Q: What does HSE06 give for double perovskite Ca₂AlTaO₆?
A: The computed bandgap is 5.88 eV.

Q: What does r2SCAN give for elpasolite Rb₂NaYF₆?
A: The cell volume per atom is 17.2 Å^3/atom.
In experiments on it, the volume is 17.59 Å³/atom (diffraction).